First-principles data

Er2Fe3Ga (#166) by r2SCAN -> average volume per atom 16.6 Å³/atom
SrAs2S4 (#1) by r2SCAN -> average volume per atom 26.4 Å³/atom
W3Mo (Fm-3m) by HSE06 -> calculated VBM–CBM gap 0.00 eV
perovskite CaMoO3 by derived from the RPA on the spins' coupling (on r²SCAN+U's orbitals) -> energy gain of the best antiparallel spin arrangement over parallel alignment in the random phase approximation 81 meV per magnetic atom
Zr3TaGa2N2 (P3m1) by r2SCAN -> bulk modulus B_0 168 GPa
YSb3Te6 (P21/m) by r2SCAN -> average volume per atom 34.6 Å³/atom
Ag2Au3 (#83) by r2SCAN -> theoretical density 15.41 g/cm3, energy above the convex hull of competing phases 0 meV per atom, E_coh 3.27 eV per atom, DOS at the Fermi level 0.25 per eV per atom
Ti2Si2O7 (#12) by r2SCAN -> ΔE_f -3.05 eV per atom
LiZnPO4·H2O (Pna21), (100) surface by r²SCAN+rVV10 -> surface energy 0.76 J/m^2
TiTaSi (Fmmm), (311) surface by r2SCAN -> surface energy 2.53 J/m^2
GeIrO4 (Cmmm) by r2SCAN (remark: the magnetic order is undecided) -> total magnetic moment per atom 0.00 μB per atom
Tl2SnAs2Se6 (P-3) by HSE06 with spin-orbit coupling -> calculated VBM–CBM gap 1.10 eV; vs observed: band gap 1.08 eV (powder, diffuse reflectance)
Fe3Ir8 (C2/m) by r2SCAN -> theoretical density 18.77 g/cm3, energy above the convex hull of competing phases 27 meV per atom, E_coh 6.55 eV per atom, DOS at the Fermi level 0.68 per eV per atom
Mg2GaSbN4 (#31) by G0W0 with the Wannier-Mott model (from r²SCAN) (remark: with the binding by the Wannier-Mott model) -> calculated G0W0+BSE optical gap 2.94 eV, lowest direct excitonic transition energy from G₀W₀ and the Bethe–Salpeter equation 2.94 eV
AgCd2AlS4 (#31) by HSE06 -> calculated direct gap E_g^dir 2.65 eV
RbSn3As3 (#62) by DD-r²SCANH with spin-orbit coupling -> excess of the smallest direct bandgap over the fundamental bandgap at the DD-r2SCANH level 0.17 eV
TaVGa (Imma) by r2SCAN -> largest atom-resolved magnetic moment 0.65 μ_B, volume magnetization μ_0M 0.00 T, abs(P(E_F)) 0.00 %, lowest energy among non-FM spin configurations, referenced to FM -9 meV per magnetic atom
Ga2GeO5 (Pnnm) by r2SCAN -> theoretical density 4.94 g/cm3, energy above the convex hull of competing phases 14 meV per atom, E_coh 4.94 eV per atom; vs observed: density 4.98 g/cm³
SrCeV2O8 (#119) by r²SCAN+U+rVV10 -> average volume per atom 14.3 Å³/atom
Ta3GaSi (#65) by r2SCAN -> total magnetic moment per atom 0.00 μB per atom
RbLiCdO2 (C2/m) by r2SCAN -> total magnetic moment per atom 0.00 μB per atom
Ti3GeN2 (#194) by r2SCAN -> average volume per atom 11.6 Å³/atom
CaPt2Si(10-11) slab (#180) by r2SCAN -> surface energy 1.30 J/m^2
Li2BeSiO4 (Pc) by the RPA on formation and cohesion (on r²SCAN's orbitals) -> cohesive energy E_coh from ACFDT-RPA 5.44 eV per atom, ACFDT-RPA formation energy -2.89 eV per atom